{"formula": "monoclinic MgAgGaTe3", "sg": "Cm, no. 8", "xc": "DFT-r2SCAN", "lowest ω_opt(Γ) (< 0 if imaginary) [cm⁻¹]": 31.64, "isotropic average of the lattice thermal conductivity tensor at 300 K [W/mK]": 2.417, "mean phonon thermal conductivity κ_ph at 300 K, excluding phonon-isotope scattering [W/mK]": 2.440}
{"formula": "cubic Ni7Au", "sg": "Fm-3m, no. 225", "xc": "DFT-PBEsol", "lowest ω_opt(Γ) (< 0 if imaginary) [cm⁻¹]": 104.7}
{"formula": "ZrV2C2", "sg": "Immm", "case": "on the lattice of TiV2C2", "xc": "DFT-r2SCAN", "lowest ω_opt(Γ) (< 0 if imaginary) [cm⁻¹]": 193.4}
{"formula": "SrScZn4", "sg": "Pmmm", "case": "on the lattice of CaScZn4", "xc": "DFT-HSE06", "lowest ω_opt(Γ) (< 0 if imaginary) [cm⁻¹]": 86.78}
{"formula": "monoclinic Cd2Zn3O5", "sg": "Cm, no. 8", "case": "-2.4% uniaxial strain along [100]", "xc": "DFT-PBEsol", "lowest ω_opt(Γ) (< 0 if imaginary) [cm⁻¹]": 50.81}
{"formula": "tetragonal BAl4As4Sb", "sg": "I-4m2, no. 119", "xc": "PET-OMAD-S+D3(BJ) (machine-learned potential)", "lowest ω_opt(Γ) (< 0 if imaginary) [cm⁻¹]": 52.69}
{"formula": "tetragonal CO2", "sg": "P42/mnm, no. 136", "case": "at 4 GPa", "xc": "HSE06+D3", "lowest ω_opt(Γ) (< 0 if imaginary) [cm⁻¹]": 134.1}
{"formula": "monoclinic Ag2HgSnSTe3", "sg": "Cm, no. 8", "xc": "SG4", "lowest ω_opt(Γ) (< 0 if imaginary) [cm⁻¹]": 21.32}
{"formula": "tetragonal ZrMoN", "sg": "P4/nmm, no. 129", "case": "at 12 GPa", "xc": "DFT-HSE06", "lowest ω_opt(Γ) (< 0 if imaginary) [cm⁻¹]": 146.1}
{"formula": "SnSe2", "sg": "R-3m", "case": "on the lattice of ZrSe2", "xc": "DFT (LDA)", "lowest ω_opt(Γ) (< 0 if imaginary) [cm⁻¹]": 109.4}
{"formula": "trigonal TiMo3S6Te2", "sg": "P3m1, no. 156", "xc": "r2SCAN+D3(BJ)", "lowest ω_opt(Γ) (< 0 if imaginary) [cm⁻¹]": 18.09}
{"formula": "ZrAgIn2", "sg": "P4/mmm", "xc": "MACE-MPA-0 (machine-learned potential)", "lowest ω_opt(Γ) (< 0 if imaginary) [cm⁻¹]": 73.34}
{"formula": "tetragonal SrAuZn2Sn", "sg": "I4mm, no. 107", "xc": "WC", "lowest ω_opt(Γ) (< 0 if imaginary) [cm⁻¹]": 54.01}
{"formula": "Al5P2Sb3", "sg": "Imm2", "xc": "PET-MAD-S 1.6 (machine-learned potential)", "lowest ω_opt(Γ) (< 0 if imaginary) [cm⁻¹]": 60.03, "isotropic average of the lattice thermal conductivity tensor at 300 K [W/mK]": 27.10, "mean phonon thermal conductivity κ_ph at 300 K, excluding phonon-isotope scattering [W/mK]": 27.58}
{"formula": "In2Te", "sg": "Cmcm", "xc": "PET-OMat-S (machine-learned potential)", "lowest ω_opt(Γ) (< 0 if imaginary) [cm⁻¹]": 21.83}
{"formula": "orthorhombic IrSi2", "sg": "Cmce, no. 64", "xc": "DFT-PBEsol", "lowest ω_opt(Γ) (< 0 if imaginary) [cm⁻¹]": 104.4, "electron-phonon coupling constant λ": 0.292, "conduction-electron mean free path at 300 K [nm]": 12.79}
{"formula": "monoclinic Mg2TaN3", "sg": "C2/c, no. 15", "xc": "DFT-PBEsol", "lowest ω_opt(Γ) (< 0 if imaginary) [cm⁻¹]": 118.8, "mean high-frequency relative permittivity": 6.206, "isotropic average of the lattice thermal conductivity tensor at 300 K [W/mK]": 20.89, "mean phonon thermal conductivity κ_ph at 300 K, excluding phonon-isotope scattering [W/mK]": 21.07, "directionally averaged long-wavelength refractive index": 2.491}
{"formula": "Cd2SnSiAs4", "sg": "I-42m", "case": "+1.2% uniaxial strain along [100]", "xc": "MACE-MPA-0 (machine-learned potential)", "lowest ω_opt(Γ) (< 0 if imaginary) [cm⁻¹]": 44.04}
{"formula": "monoclinic Ta2W2Nb", "sg": "C2/m, no. 12", "xc": "DFT-HSE06", "lowest ω_opt(Γ) (< 0 if imaginary) [cm⁻¹]": 103.8}
{"formula": "trigonal Mg2EuAs2", "sg": "P-3m1, no. 164", "case": "-1% biaxial strain in the (0001) plane", "xc": "CHGNet 0.3.0 (machine-learned potential)", "lowest ω_opt(Γ) (< 0 if imaginary) [cm⁻¹]": 71.96}
{"formula": "hexagonal CaCuSb", "sg": "P63/mmc, no. 194", "xc": "AM05", "lowest ω_opt(Γ) (< 0 if imaginary) [cm⁻¹]": 24.56}
{"formula": "hexagonal LaZnSi", "sg": "P-6m2, no. 187", "case": "+1% biaxial strain in the (0001) plane", "xc": "DFT-r2SCAN", "lowest ω_opt(Γ) (< 0 if imaginary) [cm⁻¹]": 110.5}
{"formula": "monoclinic C2BiO3", "sg": "C2/m, no. 12", "case": "-1.6% biaxial strain in the (100) plane", "xc": "MACE-MPA-0+D3(BJ) (machine-learned potential)", "lowest ω_opt(Γ) (< 0 if imaginary) [cm⁻¹]": 50.38}
{"formula": "tetragonal Cr2Mn3Al", "sg": "P4/mmm, no. 123", "case": "at 10 GPa", "xc": "DFT-HSE06", "lowest ω_opt(Γ) (< 0 if imaginary) [cm⁻¹]": 171.1}
{"formula": "orthorhombic Cd2ZnSeTe2", "sg": "Imm2, no. 44", "xc": "PET-OMAD-S (machine-learned potential)", "lowest ω_opt(Γ) (< 0 if imaginary) [cm⁻¹]": 33.46, "isotropic average of the lattice thermal conductivity tensor at 300 K [W/mK]": 3.735, "mean phonon thermal conductivity κ_ph at 300 K, excluding phonon-isotope scattering [W/mK]": 3.790}
{"formula": "β-GaSe", "xc": "rev-vdW-DF2", "lowest ω_opt(Γ) (< 0 if imaginary) [cm⁻¹]": 18.14, "isotropic average of the lattice thermal conductivity tensor at 300 K [W/mK]": 14.37, "κ_lat ⊥ c at 300 K [W/mK]": 20.64, "κ_L along the c axis at 300 K [W/mK]": 1.833, "mean phonon thermal conductivity κ_ph at 300 K, excluding phonon-isotope scattering [W/mK]": 15.01, "lab value": "GaSe (P-6m2): thermal conductivity 16.2 W/(m K) (single crystal, in the basal plane, 300 K, read from curves of Guseinov & Rasulov 1966), thermal conductivity 2 W/(m K) (single crystal, along c, 300 K, read from curves of Guseinov & Rasulov 1966); GaSe (phase not stated): thermal conductivity 9 W/(m K) (in the basal plane)"}
{"formula": "Ti2AgAl3", "sg": "Cmmm", "xc": "EAM (force field)", "remark": "doubtful: it relaxed to a cell whose proportions differ from the given one's by over 8%", "lowest ω_opt(Γ) (< 0 if imaginary) [cm⁻¹]": 104.9}
{"formula": "MgPb2I6", "sg": "C2/m", "case": "+1.5% uniaxial strain along [010]", "xc": "PET-MAD-S 1.6+D3(BJ) (machine-learned potential)", "lowest ω_opt(Γ) (< 0 if imaginary) [cm⁻¹]": 18.64}
{"formula": "trigonal ZrVN", "sg": "P3m1, no. 156", "xc": "DFT-HSE06", "lowest ω_opt(Γ) (< 0 if imaginary) [cm⁻¹]": 139.0}
{"formula": "rhombohedral HgCd3S4", "sg": "R3m, no. 160", "xc": "DFT-r2SCAN", "lowest ω_opt(Γ) (< 0 if imaginary) [cm⁻¹]": 23.45}
{"formula": "Mg2LaZn2", "sg": "I4/mmm", "xc": "DFT-r2SCAN", "lowest ω_opt(Γ) (< 0 if imaginary) [cm⁻¹]": 96.20}
{"formula": "orthorhombic La2NiZn", "sg": "Amm2, no. 38", "xc": "DFT-HSE06", "lowest ω_opt(Γ) (< 0 if imaginary) [cm⁻¹]": 39.83}